Computed values

Ba2P7Cl (space group P2_1/m) by r2SCAN+rVV10 -> modulus of rigidity 17 GPa, Young modulus 43 GPa
MnNiAs (space group Pnma) by r2SCAN -> modulus of rigidity 40 GPa, Young modulus 108 GPa
β-cesium tin iodide by r2SCAN+rVV10 -> modulus of rigidity 8 GPa, Young modulus 22 GPa
Hf3TaC4 (space group R-3m) by r2SCAN -> modulus of rigidity 212.2 GPa, Young modulus 504 GPa
trirutile nickel tantalate by r2SCAN -> modulus of rigidity 94 GPa, Young modulus 246 GPa
cesium metavanadate (space group Pbcm) by r2SCAN -> modulus of rigidity 13 GPa, Young modulus 34 GPa
epsilon-Fe2N-type ditungsten carbide by r2SCAN -> modulus of rigidity 173 GPa, Young modulus 446 GPa; vs experiment: Young's modulus 444 GPa (polycrystal, extrapolated to zero porosity from the density dependence)
Ta6W2Ir (space group R-3) by r2SCAN -> modulus of rigidity 89 GPa, Young modulus 239 GPa